crystal & symmetry & case & method & remark & result & experimental value \\
\hline
Sr2ScTaN4 & P2/m & - & hybrid DFT (HSE06) & - & calculated E$_{gap}$ 0.63 eV & - \\
BaBOF$_3$ & Cc, No. 9 & - & DFT (r2SCAN) & - & ρ$_{calc}$ 4.81 g/cm^3; cohesive energy (E$_{coh}$) 5.84 eV atom⁻¹ & - \\
Mg$_2$Pd$_3$PtCu$_2$ & I$\bar{4}$m2, No. 119 & - & DFT (r2SCAN) & - & magnetic moment 0.00 μB/atom & - \\
Ca$_2$YCuS$_4$ & C2/m, No. 12 & - & DFT (r2SCAN) & - & magnetic moment 0.00 μB/atom & - \\
Mg3Sn & Pm-3m & - & DFT (PBE) & - & magnetic moment 0.00 μB/atom & - \\
NdZn & Cmcm, No. 63 & - & DFT (r2SCAN) & - & ρ$_{calc}$ 6.94 g/cm^3; Fermi-level density of states 0.806 per eV per atom & - \\
TlPr$_2$CuO$_6$ & P2$_1$/c, No. 14 & - & DFT (r2SCAN) & - & ΔE$_f$ -2.12 eV atom⁻¹ & - \\
Li3ZnInSi2 & R3m & - & r2SCAN+rVV10 & - & ρ$_{calc}$ 3.64 g/cm^3; cohesive energy (E$_{coh}$) 2.89 eV atom⁻¹ & - \\
L12 FePt3 & Pm-3m & - & DFT (r2SCAN) & - & mean atomic volume 14.7 Å³ per atom & volume 14.42 Å³/atom (diffraction) \\
K$_5$InTe$_4$ & I$\bar{4}$, No. 82 & - & r2SCAN+rVV10 & - & magnetic moment 0.00 μB/atom & - \\
IO3 & R-3 & - & r2SCAN+rVV10 & - & ρ$_{calc}$ 5.85 g/cm^3; energy above the convex hull of competing phases 189 meV per atom; cohesive energy (E$_{coh}$) 2.57 eV atom⁻¹ & - \\
spinel HgAl$_2$S$_4$ & - & - & r2SCAN+rVV10 & - & mean atomic volume 19.4 Å³ per atom & HgAl2S4 (I-4): volume 22.07 Å³/atom (diffraction) \\
LaCuSnS3 & P21/m & - & DFT (r2SCAN) & - & mean atomic volume 22.6 Å³ per atom & - \\
MgSiAsP & Pmc21 & - & r2SCAN+rVV10 & - & ρ$_{calc}$ 2.98 g/cm^3; energy above the convex hull of competing phases 33 meV per atom; cohesive energy (E$_{coh}$) 3.74 eV atom⁻¹ & - \\
Bi$_2$I$_3$Cl$_3$ & F222, No. 22 & - & r2SCAN+rVV10 & - & ρ$_{calc}$ 4.96 g/cm^3; cohesive energy (E$_{coh}$) 2.52 eV atom⁻¹ & - \\
ZrAs$_2$SeS$_4$ & C2, No. 5 & non-spin-polarized & vdW-DF-cx & - & mean atomic volume 23.0 Å³ per atom & - \\
LiCo$_2$MnO$_4$ & P$\bar{1}$, No. 2 & - & r2SCAN+U & - & ρ$_{calc}$ 5.42 g/cm^3 & - \\
K3NbO2(O2)2 & Imm2 & - & r2SCAN+rVV10 & - & ΔE$_f$ -1.80 eV atom⁻¹ & - \\
RbSbTe$_2$ & P6$_3$/mmc, No. 194 & - & r2SCAN+rVV10 & - & ρ$_{calc}$ 5.21 g/cm^3; energy above the convex hull of competing phases -1 meV per atom; cohesive energy (E$_{coh}$) 2.76 eV atom⁻¹ & - \\
cubic CeCu₂In & Fm-3m & - & DFT (PBE) & - & ρ$_{calc}$ 8.20 g/cm^3; energy above the convex hull of competing phases 1 meV per atom; cohesive energy (E$_{coh}$) 3.69 eV atom⁻¹; Fermi-level density of states 1.06 per eV per atom & - \\
LiGaSi$_2$O$_6$ & C2, No. 5 & temperature: 1200 & PET-MAD corrected by r2SCAN, by heating in classical dynamics & - & first structural phase transition temperature (change in average-structure symmetry, MD with a DFT-corrected MLIP) 112 K & - \\
SmAgSn & P6$_3$mc, No. 186 & - & DFT (PBE) & 4f moments left out & magnetic moment 0.00 μB/atom & - \\
(SCl$_3$)(SO$_3$Cl) & P3, No. 143 & - & r2SCAN+D4 & - & calculated E$_{gap}$ 2.24 eV & - \\
Ge$_2$HS$_4$Br & P1, No. 1 & - & hybrid DFT (HSE06) & - & calculated direct band gap 3.87 eV & - \\